Benchmark for RbCuC2 (P42/mmc)

Lattice constant a: expt.: 4.918 Å (X-ray powder diffraction); 4.936 Å (10 K, time-of-flight neutron powder diffraction); 4.926 Å (diffraction) | calculated: r2SCAN 4.893 Å; HSE06 4.942 Å
Volume: expt.: 25.13 Å³/atom (diffraction) | calculated: AM05 25.45 Å³/atom; MACE-MPA-0 (machine-learned potential) 23.74 Å³/atom; WC 24.28 Å³/atom; HSE06 25.98 Å³/atom; LDA 22.82 Å³/atom; rSCAN 24.95 Å³/atom; SevenNet-0 (machine-learned potential) 25.74 Å³/atom; PBEsol+D3 23.87 Å³/atom; PET-OMat-S (machine-learned potential) 25.73 Å³/atom; PBEsol 24.54 Å³/atom; MS-PBEl 26.81 Å³/atom; r2SCAN+rVV10 24.17 Å³/atom; BEEF-vdW 26.64 Å³/atom; r2SCAN 24.93 Å³/atom
Lattice constant c: expt.: 8.326 Å (X-ray powder diffraction); 8.173 Å (10 K, time-of-flight neutron powder diffraction) | calculated: r2SCAN 8.332 Å; HSE06 8.509 Å